| crystal | symmetry | case | experiment | theory | computed band gap [eV] |
|---|---|---|---|---|---|
| CuPt-ordered InAlP₂ | - | biaxially strained by -3% in the (0001) plane | Al0.5In0.5P (alloy, F-43m): smallest direct gap = 2.69 eV (film, 5 K) | DFT-HSE06 | 1.7 |
| Ca₂YN₂ | C2/m | - | - | HSE12s | 0.0 |
| Ba2Sr2Ti2Te7Se | P1 | at 2 GPa | - | DFT-HSE06 | 1.4 |
| MgLa₂Al | Fm3̄m | in the MgY₂Al lattice | - | SG4 | 0.0 |
| NaYSe2 | P-3m1 | - | - | mBEEF | 2.5 |
| Mg₂Zn₃S₅ | R3m | +2.25% shear, axes [11̄00] and [112̄0] | - | BEEF-vdW | 2.3 |
| Ga₂AsSb | Pmn2₁ | - | GaAs0.5Sb0.5 (alloy, F-43m): band gap = 0.81 eV | HISS+SOC | 0.9 |
| RuMo3CN | Imm2 | - | - | rev-vdW-DF2 | 0.0 |
| Hf₃GeO₈ | I4̄2m | - | - | AM05 | 4.6 |
| Cs₃RbCu₂P₂ | Pm | biaxially strained by -3.6% in the (100) plane | - | r²SCAN+D4 | 1.1 |
| CaS3 | Aea2 | - | - | DFT-HSE06 | 2.0 |
| CaSc₂B₂O₇ | R32 | at 2 GPa | - | HISS | 7.0 |
| KPN2 | Fd-3m | - | - | DD-PBE0 | 4.6 |
| AgCuZnSiTe3Se | P1 | - | - | r²SCAN+D4 | 0.9 |
| CdTa₂O₆ | C2/m | - | - | DFT (LDA) | 3.6 |
| alpha-RbN₃ | - | - | - | M11 | 10.2 |
| RhSn₂ | Fm3̄m | +2% (001) biaxial strain, out-of-plane dimension fixed | unstrained RhSn2 (C16, I4/mcm): band gap = 0 eV (a metal, no gap) | rev-vdW-DF2 | 0.0 |
| HgZn2TeSe2 | Imm2 | - | - | GW (G₀W₀@r²SCAN) | 0.9 |
| Y₂RuAl | P4/mmm | - | - | WC | 0.0 |
| Hf₃ZrSe₈ | P2/m | - | - | B3LYP | 1.0 |
| H2HgF4 | C2/m | at 1.5 GPa | - | optB88-vdW | 2.6 |
| cubic SrFeO₃ | - | - | SrFeO3 (Pm-3m): band gap = 0.0 eV (film, ellipsometry) | DFT-HSE06 | 0.0 |
| Sr₂NbO₄ | I4/mmm | at 5 GPa | - | DFT-r2SCAN | 0.0 |
| Sr2GeO4 | P21/m | - | - | DD-r²SCANH | 7.2 |